First-principles data

MACE-MPA-0 (machine-learned potential) predicts that AgCu4NiSn2 (Pm) has a formation energy of 0.0 eV per atom.

PBE+D3 gives ordered SbSBr0.25I0.75 (Pm) (+1% uniaxial strain along [001]) a computed smallest direct gap of 1.472 eV.

PET-OMat-S (machine-learned potential) predicts that Mn3Co2RuGe6 (Cmmm) has a volume of 15 Å³ per atom.

GGA-PBEsol gives Zr2TiN3 (P21/m) a formation energy of -1.9 eV per atom.

PBEsol+D3(BJ) gives a 2D form of boron nitride an electron affinity of 1.2 eV.

GGA-PBE gives PbSrSn2O6 (P4/mmm) (remark: doubtful) a hole mass (harmonic mean over directions) of 1.374 m_e.

MACE-MPA-0 (machine-learned potential) predicts that RbInClBr (P4mm) has a lowest optical phonon at the zone centre (negative if imaginary) of -46.31 cm⁻¹.

GGA-PBEsol gives magnesium metasilicate (C2/m) (+1.5% biaxial strain in the (001) plane) a hole mass (harmonic mean over directions) of 2.646 m_e, an energy relative to the unstrained cell of 3.764 meV/atom and a mean in-plane stress, positive in tension of 4.233 GPa.

HSE06@PBE gives ordered W0.25Mo0.75Se0.5Te1.5 (P3m1) (-1.5% uniaxial strain along [0001]) a computed smallest direct gap of 1.328 eV.

r²SCAN gives yttrium niobate (P-4m2) (at 8 GPa) (remark: doubtful) an electron effective mass of 0.67 electron masses.

Measurements on Sr2CuTeO6 (I4/m) find an ordered moment of 0.69 μB (tetragonal double perovskite, powder, for Cu, 1.5 K, neutron diffraction). GGA-PBE predicts that strontium copper tellurate (I4/m) has a largest spin moment on one atom of 0.736 μB.

PET-MAD-S 1.6 (machine-learned potential) predicts that KLiPbN2 (P-4m2) has an elastic constant C44 of 3.87 GPa.

optB88-vdW gives gallium fluoride (R-3c) an elastic Debye temperature of 471.6 K.

SevenNet-0 (machine-learned potential) predicts that SrMgDySbO6 (F-43m) (remark: without LO-TO splitting) has a highest zone-center phonon of 827 cm⁻¹.

As measured, TiO2 (P42/mnm) has a volume of 10.41 Å³/atom (diffraction). SevenNet-l3i5+D3(BJ) (machine-learned potential) gives titanium dioxide (P3_221) a volume of 17 Å³ per atom.

GGA-PBEsol predicts that CoFe2O4 (Fd-3m) (at 5 GPa) has a computed band gap of 0.0 eV.

r²SCAN predicts that cesium manganese chloride (R-3m) (+3% uniaxial strain along [1-100]) (remark: not the ground state) has a computed band gap of 2.3 eV.

GGA-PBE predicts that Cd3AlGaSnO8 (Cm) (-1% biaxial strain in the (010) plane) has a longest distance from Al to its first shell of neighbours of 1.958 Å and a strain normal to the (010) plane of 1.146 %.

GGA-PBE predicts that a sheet of MgO has a mean distance to the nearest neighbour of 2.002 Å, a height between the outermost atoms of 0.000 Å, a lattice constant a of 2.831 Å and a mean distance from the Mg site to its 4 nearest neighbours of 2.002 Å.

r²SCAN predicts that YScAlN3 (Imm2) (+3.6% biaxial strain in the (001) plane, other dimensions held) has a computed band gap of 1.1 eV.

GGA-PBE predicts that ordered Si2.5Ge0.5C2 (I-4) (remark: without LO-TO splitting) has a highest zone-center phonon of 751 cm⁻¹.

revPBE gives InVO3 (R3c) a density of states within about 0.2 eV of the Fermi level of 0.603 states/eV per atom, a spin polarisation near the Fermi level of 97.80 % and a largest spin moment on one atom of 1.772 μB.

SevenNet-0 (machine-learned potential) gives ScIn4GaN6 (P3m1) (+1% biaxial strain in the (0001) plane) a volume of 15 Å³ per atom.

rSCAN gives ordered Ga0.5Al0.5P0.5Sb0.5 (R3m) (-2.25% biaxial strain in the (0001) plane) (remark: doubtful: the average over energy may be far from the value at the Fermi level itself, and can even change the other way) a density of states within about 0.2 eV of the Fermi level of 0.014 states/eV per atom.

BLYP gives ordered KCl0.5Br0.5 (R-3m) a static dielectric constant of 6.

r²SCAN gives VPdGe (P4/nmm) a lattice constant a of 3.669 Å, a lattice constant c of 6.619 Å, a density of 8.570 g/cm³ and a mean distance to the nearest neighbour of 2.585 Å.

GGA-PBEsol predicts that Li4NCl (R-3m) (-3% biaxial strain in the (0001) plane, other dimensions held) has an electron effective mass of 0.41 electron masses.

GGA-PBE gives Ta3MoVC5 (R3m) a density of states within about 0.2 eV of the Fermi level of 0.449 states/eV per atom.

GGA-PBEsol predicts that Ba2TiSnO6 (Fm-3m) has a formation energy of -2.8 eV per atom.

r²SCAN predicts that Nb4BCS2 (P-3m1) has a density of states within about 0.2 eV of the Fermi level of 0.392 states/eV per atom.

GGA-PBEsol gives ordered In0.5Al0.5P0.5As0.5 (R3m) (remark: without LO-TO splitting) a highest zone-center phonon of 414 cm⁻¹.

GW (G0W0@PBE) gives Sc3InN4 (Cmmm) (-2% uniaxial strain along [001]) a computed smallest direct gap of 1.705 eV.